PBEsol predicts that tetragonal CuNb2Ru in I4/mmm, No. 139 has a resistivity times mean free path, ρλ (mean over directions) of 7.695 10⁻¹⁶ Ω m², a resistivity times mean free path, ρλ (in the basal plane) of 7.611 10⁻¹⁶ Ω m², a resistivity times mean free path, ρλ (along c) of 7.868 10⁻¹⁶ Ω m² and a Poisson's ratio (Hill average) of 0.399.
HSEsol predicts that B1 yttrium monosulphide has a computed band gap of 0.00 eV. Experimentally, it has a band gap of 0 eV (a metal, no gap).
r²SCAN+rVV10 predicts that CuAg3Br4 in Pm-3m (remark: doubtful: it includes the strain energy of another functional's geometry) has an energy of mixing from AgBr and CuBr in the Fm-3m structure of 31.65 meV/atom.
r²SCAN+D3(BJ) predicts that trigonal GeSSe in P3m1, No. 156 (-1.5% uniaxial strain along [0001]) has a computed smallest direct gap of 1.053 eV.
PBEsol gives cubic AlInSi in F-43m, No. 216 (remark: without LO-TO splitting) a highest zone-center phonon of 215 cm-1.
r2SCAN predicts that rhombohedral BrKO3 in R3m, No. 160 (+1.2% biaxial strain in the (0001) plane) has a volume of 16.9 Å³/atom. In experiments on unstrained BrKO3 (R3m), the volume is 16.95 Å³/atom (diffraction).
PBE predicts that NiAs-type IrSn in P63/mmc (+0.8% biaxial strain in the (0001) plane) has a volume of 20.0 Å³/atom. As measured, unstrained IrSn (P63/mmc) has a volume of 19.05 Å³/atom (diffraction).
TPSS gives half-Heusler MgNiSb in F-43m, No. 216 a density of states within about 0.4 eV of the Fermi level of 0.499 states/eV per atom.